orthorhombic SrRh<sub>2</sub>Al<sub>3</sub> (Cmcm, orthorhombic)
functional: DFT-r2SCAN
formation enthalpy: -0.8 eV/atom

(041) monoclinic CuBe<sub>15</sub>O<sub>16</sub> surface (Cm, monoclinic)
functional: DFT-r2SCAN
surface energy: 1.4 J/m^2

Ga4Al2O9 (C2/m), ion: Cu, by: interstitial, directions: 1
functional: HSE06 (on a learned potential's structures, which DFT didn't relax again where its forces were small, with any size correction from that potential's own relaxations, and in HSE06's lattice)
copper interstitial migration energy along the most favorable pathway (HSE06): 0.281 eV

calcite-type LuBO<sub>3</sub>
functional: HSE06 with spin-orbit coupling where it matters, at 300 K
HSE06 electron DOS mass: 0.48 m₀

Er2AlTe (Cmcm)
functional: DFT-HSE06
remark: 4f levels left out
calculated band gap: 0.0 eV

monoclinic HoIn<sub>15</sub>Sb<sub>16</sub> (Cm, monoclinic), spin-restricted
functional: r2SCAN+rVV10
volume: 35 Å^3/atom

chalcopyrite ZnSnAs2 (I-42d)
functional: HSE06+D3
volume: 24 Å^3/atom
expt.: volume 25.04 Å³/atom (diffraction)

(112) tetragonal RaCu<sub>2</sub>BiSb surface (P4/nmm, tetragonal), slab: large
functional: RPBE
energy of sulfur adsorption with the revised Perdew–Burke–Ernzerhof (RPBE) functional: -0.89 eV